{"formula": "4H-tin disulfide", "sg": "P6_3mc", "xc": "rVV10", "theoretical bandgap [eV]": 0.85, "experiment": "band gap = 2.22 eV (4-layer polytype, optical absorption)"}
{"formula": "Al2AsPSe6Te2", "sg": "P1", "case": "on the lattice of Ga2AsPSe6Te2", "xc": "r²SCAN50", "theoretical bandgap [eV]": 3.10}
{"formula": "post-perovskite calcium stannate", "xc": "HSE", "theoretical bandgap [eV]": 4.27, "experiment": "CaSnO3 (Pnma): optical gap = 4.44 eV (at an unstated temperature)"}
{"formula": "Cd2SeS", "sg": "C2/m", "xc": "HSE", "theoretical bandgap [eV]": 0.62}
{"formula": "orthorhombic Na2InGaH4", "sg": "Amm2", "case": "+0.8% uniaxial strain along [001]", "xc": "GW (G0W0@r²SCAN)", "theoretical bandgap [eV]": 1.99}
{"formula": "trigonal germanium monosulfide", "sg": "P3m1", "case": "+2% biaxial strain in the (0001) plane", "xc": "r²SCAN+rVV10", "theoretical bandgap [eV]": 0.59, "experiment": "unstrained GeS (phase not stated): band gap = 1.65 eV (direct)"}
{"formula": "trigonal K3HCl2", "sg": "P-3m1", "case": "-1.5% uniaxial strain along [11-20]", "xc": "HSE", "theoretical bandgap [eV]": 4.67}
{"formula": "tetragonal CdHgS2", "sg": "I-42d", "case": "+1% biaxial strain in the (100) plane", "xc": "HSE", "theoretical bandgap [eV]": 1.16}
{"formula": "orthorhombic calcium indate", "sg": "Cmcm", "xc": "HSE", "theoretical bandgap [eV]": 3.21, "experiment": "CaIn2O4 (orthorhombic, Pnma): band gap = 3.88 eV (powder, diffuse reflectance)"}
{"formula": "orthorhombic potassium niobate", "case": "+2.25% shear strain between [001] and [100]", "xc": "GW (G0W0@r²SCAN)", "theoretical bandgap [eV]": 3.62}
{"formula": "monoclinic Ga2SbTe2Se2", "sg": "Cm", "xc": "DFT-LDA", "theoretical bandgap [eV]": 0.00}
{"formula": "monoclinic Li2CS3", "sg": "P2_1/m", "xc": "vdW-DF2", "theoretical bandgap [eV]": 1.41}
{"formula": "AgRhSnS4", "sg": "Imma", "xc": "HSE", "theoretical bandgap [eV]": 1.65}
{"formula": "orthorhombic CdZn7Se2Te6", "sg": "Pmm2", "case": "-1.6% biaxial strain in the (010) plane", "xc": "HSEsol", "theoretical bandgap [eV]": 1.75}
{"formula": "tetragonal MgZnS2", "sg": "I-42d", "xc": "N12-SX", "theoretical bandgap [eV]": 4.20}
{"formula": "AgInSnSe4", "sg": "I-4", "xc": "TASK", "theoretical bandgap [eV]": 1.71, "experiment": "AgInSnSe4 (tetragonal): band gap = 0.94 eV"}
{"formula": "trigonal Li6OTe2", "sg": "P-3m1", "xc": "HSE", "theoretical bandgap [eV]": 2.38}
{"formula": "monoclinic Cu2CdSiSSe3", "sg": "Cm", "case": "+1.6% uniaxial strain along [100]", "xc": "DFT-LDA", "theoretical bandgap [eV]": 0.48}
{"formula": "hexagonal BiHBr2", "sg": "P6_3/mmc", "xc": "HSE06+D3", "theoretical bandgap [eV]": 1.48}
{"formula": "Mg2CdZn2Te5", "sg": "R3m", "xc": "PBEsol0", "theoretical bandgap [eV]": 2.76}
{"formula": "monoclinic NbOFBr2", "sg": "C2", "xc": "r²SCAN+D3(BJ)", "theoretical bandgap [eV]": 2.54}
{"formula": "Sr2PbO4-type cadmium stannate", "case": "+2.25% uniaxial strain along [001], other dimensions held", "xc": "DD-RSH-CAM", "theoretical bandgap [eV]": 2.94}
{"formula": "rhombohedral CaIn2P2", "sg": "R-3m", "case": "on the lattice of SrIn2P2", "xc": "r²SCAN", "theoretical bandgap [eV]": 0.64}
{"formula": "AuCuS", "sg": "Cmcm", "xc": "r²SCAN", "remark": "doubtful: the gap is so narrow that the bands may be crossed or inverted", "theoretical bandgap [eV]": 0.07}